First-principles data

When a sheet of Sb2Te3 is calculated with HSE06@PBE, the calculated Eg is 1.05 eV.
We ran PBE on LaNi2Zn in P63/mmc, hexagonal and found that its total magnetic moment per atom is 0.00 Bohr magnetons per atom.
When yavapaiite-type BaMoP2O8 is calculated with WC (remark: doubtful), the density of states N(E) averaged over approximately EF ± 0.4 eV is 0.241 states/eV per atom and the spin polarization near the Fermi level is 99.61 %.
When SrZrNi4P4 in C2/m, monoclinic is calculated with PBE, the density of states N(E) averaged over approximately EF ± 0.2 eV is 0.327 states/eV per atom.
When FeCoF4 in Cmmm, orthorhombic (-1.6% strain applied along the [010] axis) is calculated with HSE06, the maximum site-projected spin moment is 3.731 μ_B.
We ran LDA on V3Mn3Sn2 in Pm (remark: doubtful) and found that its density of states N(E) averaged over approximately EF ± 0.2 eV is 0.795 states/eV per atom, its spin polarization near the Fermi level is 13.24 % and its maximum site-projected spin moment is 2.090 μ_B.
Experimentally, unstrained TiO (C2/m) has a volume of 10.80 Å³/atom (diffraction). We ran PET-MAD-S 1.6 (machine-learned potential) on monoclinic TiO (-1% isotropic strain within the (001) plane) and found that its volume per atom is 10.5 Å3/atom.
Measurements on BaTiO3 (cubic perovskite, Pm-3m) at ambient pressure find a bulk modulus of 200 GPa. When cubic BaTiO3 in Pm-3m, cubic (pressure: 3 GPa) is calculated with rigid-ion Morse (force field), the bulk modulus K is 177 GPa.
When Mg2ZnO3 in P-3m1, trigonal is calculated with PBEsol+D3, the direction-averaged hole mass mh (harmonic mean) is 1.068 mₑ.
When FeNiSi2 in P21, monoclinic ((001) plane strained biaxially by -4.5%, remaining dimensions unchanged) is calculated with PBE, the E_strained − E_unstrained is 80.41 meV atom⁻¹ and the direction-averaged in-plane stress σip (positive for tension) is -28.78 GPa.
Experimentally, unstrained SiO2 (P3221) has a highest zone-centre phonon of 1157 cm⁻¹ (1.5 K, infrared reflectivity fit). When low quartz (SiO2) ((0001) plane strained biaxially by +2%, remaining dimensions unchanged) is calculated with PBE (remark: without LO-TO splitting), the maximum zone-center phonon frequency (no LO-TO splitting) is 1144 1/cm.
In experiments on LiTaO3 (R3c), the formation enthalpy is -1416 kJ/mol (rhombohedral, powder, 298 K, oxide melt solution calorimetry with thermochemical cycle). We ran vdW-DF-C09 on LiNbO3-type LiTaO3 and found that its ΔHf is -2.94 eV per atom.